Formula, Symmetry, Case, experiment, Functional, Remark, Highest phonon wavenumber at q = 0 (without LO–TO splitting) [cm^-1]
RbKHfCl6, "I-4, tetragonal", -, -, PET-OMAD-S+D3(BJ) (machine-learned potential), without LO-TO splitting, 338
Ir2CoNiSi2, "P3m1, trigonal", -, -, PET-OMat-S (machine-learned potential), without LO-TO splitting, 368
Pd2CuGa, "P4/mmm, tetragonal", -, -, DFT (PBEsol), without LO-TO splitting, 232
CuTa2Sb3, "P-4m2, tetragonal", -, -, SOGGA, without LO-TO splitting, 212
NbRu4Al, "F-43m, cubic", -, -, DFT (PBEsol), without LO-TO splitting, 355
LaAu3Al2, "P6/mmm, hexagonal", -, -, HSE06 hybrid DFT, without LO-TO splitting, 311
AsNiO3, "Pnma, orthorhombic", -, -, PET-OMat-S (machine-learned potential), not the ground state; without LO-TO splitting, 676
GeGaSbSe, "P3m1, trigonal", -, -, BEEF-vdW, without LO-TO splitting, 270
VMnFeMg, F-43m, -, -, MACE-MPA-0 (machine-learned potential), without LO-TO splitting, 330
CS2, "P42/mnm, tetragonal", under 1.5 GPa, CS2 (Cmce) at ambient pressure: highest zone-centre phonon = 1530 cm⁻¹ (ATR infrared), r2SCAN+D3(BJ), without LO-TO splitting, 1542
MgSb2O6, "C2/m, monoclinic", -, -, DFT (PBEsol), without LO-TO splitting, 793
MnFe2In, P4/mmm, -, -, DFT (PBEsol), without LO-TO splitting, 282
V4PbC2As, "P-6m2, hexagonal", -, -, HSE06 hybrid DFT, without LO-TO splitting, 659
AlInTa2O8, "Cm, monoclinic", -, -, PET-OMat-S (machine-learned potential), without LO-TO splitting, 923
C2H7ClN4O5, "P21/c, monoclinic", under 6 GPa, -, HSE06+D3(BJ), without LO-TO splitting, 3717
PtPd3Ni4, I4/mmm, -, -, SevenNet-l3i5 (machine-learned potential), without LO-TO splitting, 235
CsAuS2O8, "P-1, triclinic", -, -, MACE-MPA-0 (machine-learned potential), without LO-TO splitting, 1214
Na4ZnBi2, "R-3m, rhombohedral", -, -, PET-MAD-S 1.6+D3(BJ) (machine-learned potential), without LO-TO splitting, 268
YAgPb, P63/mmc, -, -, SevenNet-0 (machine-learned potential), doubtful: it relaxed to a cell whose proportions differ from the given one's by over 8%; without LO-TO splitting, 141
Mg5HgSe3Te3, "P3m1, trigonal", -, -, SevenNet-l3i5 (machine-learned potential), without LO-TO splitting, 282
NbW2AgAl5, "C2, monoclinic", -, -, MACE-MPA-0 (machine-learned potential), without LO-TO splitting, 347
Ga5AlP2As4, Pmm2, -, -, GFN1-xTB (tight binding), without LO-TO splitting, 347
Fe2PtAl3, "P4/mmm, tetragonal", -, -, PET-OMat-S (machine-learned potential), without LO-TO splitting, 354
Cd2ZnS2Te, "P3m1, trigonal", -, -, DFT-LDA, without LO-TO splitting, 321
Hf2ReRh, "P4/mmm, tetragonal", -, -, DFT (PBEsol), without LO-TO splitting, 194
Mg2ScWO6, "C2/m, monoclinic", -, -, SevenNet-0 (machine-learned potential), without LO-TO splitting, 763
V2Os, "P-3m1, trigonal", -, -, SOGGA11, without LO-TO splitting, 304
Ti3Co2NiSi3, "P3m1, trigonal", -, -, MACE-MPA-0 (machine-learned potential), without LO-TO splitting, 321
Al6PSb5, "Pmmm, orthorhombic", -, -, DFT (PBEsol), without LO-TO splitting, 248
Mg2Si, Fm-3m, +2.4% uniaxial strain along [111], unstrained Mg2Si (Fm-3m): highest zone-centre phonon = 267 cm⁻¹ (at 300 K), PET-MAD-S 1.6 (machine-learned potential), without LO-TO splitting, 286
Li2HfF6, "P-31m, trigonal", under 6 GPa, -, DFT (PBEsol), without LO-TO splitting, 611
Sr3Al3Ge2TaO14, "P321, trigonal", -, -, DFT (PBEsol), without LO-TO splitting, 847